{"formula": "Al₂InGaSe₆", "sg": "P3̄m1", "xc": "PET-MAD-S 1.6 (machine-learned potential)", "lowest optical phonon at the zone centre (negative if imaginary) [cm⁻¹]": 20.92}
{"formula": "chromium disilicide", "sg": "I4/mmm", "xc": "r²SCAN+rVV10", "elastic Debye temperature [K]": 884.4, "expt.": "CrSi2 (P6222): Debye temperature 793 K (single crystal, from elastic constants, from the single-crystal elastic constants of Nakamura)"}